- Al1 P1 S4 (space group C2/m, #12), neutral missing S atom (VS) (3-fold site), 48-atom cell, from the pure elements: HSE06+D3(BJ) (remark: doubtful: it includes the strain energy of another functional's geometry) formation energy E_f 1.80 eV
- As1 K2 Pb2 Sb1 (112̄0) surface (space group P3m1, #156), 6.6 Å film: HSE06 electron affinity χ 2.87 eV
- Sn2Ge7C3 (space group Cm), neutral Ge vacancy (site 1 of 7), 48-atom cell, from the pure elements: r2SCAN+SOC (remark: doubtful: it includes the strain energy of another functional's geometry) formation energy E_f 1.99 eV
- Al3 Mn4 (001) surface (space group I4/mmm, #139), 10.4 Å film: PBEsol DOS within ~0.2 eV of E_F 0.983 states/eV per atom
- CaCuPd3Zn2 (space group Fmm2): PET-OMAD-S (machine-learned potential) bulk modulus 115 GPa
- beta-quartz SiO₂: MACE-MPA-0+D3(BJ) (machine-learned potential) ΔE_f -2.99 eV/atom [experimental value: SiO2 (alpha, P3121): formation enthalpy -910.94 kJ/mol (298 K)]
- Ba2 Bi1 Nb1 O6 (space group C2/m, #12), Sb incorporated on the Bi sublattice (SbBi), 1 in 4: r2SCAN lattice constant a 10.49 Å, lattice parameter b 6.062 Å, lattice parameter c 6.149 Å, average distance from the dopant site to its 6 nearest neighbors 2.349 Å, relative change in volume per atom 0.909 %
- Ir2 La1 Mg4 (100) surface (space group P4₂/mnm, #136), 8.4 Å film: v2-sregTM E_vac − E_F 3.74 eV
- Hf1 In2 Pt4 Sc1 (space group P6̄m2, #187), Ti incorporated on the Hf sublattice (TiHf), 1 in 4: r2SCAN-L DOS within ~0.4 eV of E_F 0.536 states/eV per atom
- GeSiCSn (space group Cm), In substituting for Ge (site 1 of 3), 1 in 6: r2SCAN lattice constant a 18.90 Å, lattice parameter b 3.724 Å, lattice parameter c 6.578 Å, average distance from the dopant site to its 4 nearest neighbors 2.555 Å, relative change in volume per atom 2.018 %
- Ir1 S4 Sn1 (space group C2/m, #12), 2D form, 1 layer: r2SCAN+D3(BJ) mean nearest-neighbour distance 2.391 Å, separation of the outermost nuclei along the surface normal 2.768 Å, lattice constant a 3.567 Å, lattice parameter b 6.265 Å
- CsLiMgS2 (space group I-4m2), (100) surface, 6.2 Å film: HSEsol (remark: doubtful: it includes the strain energy of another functional's geometry) surface energy γ 0.67 J/m^2
- scheelite-type CaMoO4 (space group I41/a): HSE06 computed VBM–CBM gap 5.05 eV [experimental value: band gap 3.87 eV (powder, optical band gap)]
- Cl1 Hg1 Te1 (space group P1̄, #2), 2D form, 1 layer: r2SCAN+D3(BJ) energy of cleavage 0.40 J/m^2
- chalcopyrite AgInSe₂ (110) surface (space group I4̄2d, #122), 6.4 Å film: SCAN (remark: doubtful: it includes the strain energy of another functional's geometry) surface energy γ 0.34 J/m^2
- MgBeSn2As4 (space group I-4): r2SCAN+D3(BJ) ΔE_f -0.30 eV/atom
- Hf1 Nb2 Sn2 Zr1 (100) surface (space group I4mm, #107), 6.0 Å film: PBEsol E_vac − E_F 4.32 eV
- Hg2 O4 Sr1 Zn1 (space group P2/m, #10): r2SCAN formation energy referenced to the R3̄m phases of HgZnO₂ and HgSrO₂ 77.36 meV atom⁻¹
- Ag2CdSiS4 (space group I-42m), (100) surface, 8.3 Å film: SCAN+rVV10 VBM depth below vacuum 6.02 eV
- Au1 Ba2 Cu1, (112̄0)-oriented slab, about 9 Å thick, with Hg for the outermost Au: r2SCAN E_vac − E_F 2.61 eV
- Pb2Sn2HgS5 (space group Cm): HSE06 lattice constant a 7.364 Å, lattice parameter b 4.210 Å, lattice parameter c 16.79 Å, density 6.464 g/cc, mean nearest-neighbour distance 2.642 Å, angle β between the conventional lattice vectors a and c 91.62 °
- Al1 P1 S1 Zn1 (112̄0) surface (space group R3m, #160), 9.6 Å film: HISS VBM depth below vacuum 6.63 eV
- Au1 Br4 Cl2 Cu1 K1 Rb1 (space group I4̄m2, #119): HSE06 formation energy referenced to the I4/mmm phases of Rb₂CuAuCl₂Br₄ and K₂CuAuCl₂Br₄ 0.316 meV atom⁻¹
- Mn12Al3Ga (space group Im-3m): PBEsol+DMFT largest long-lived d-shell local moment in the paramagnetic state 1.859 μ_B, largest instantaneous d-shell magnetic moment 2.594 μ_B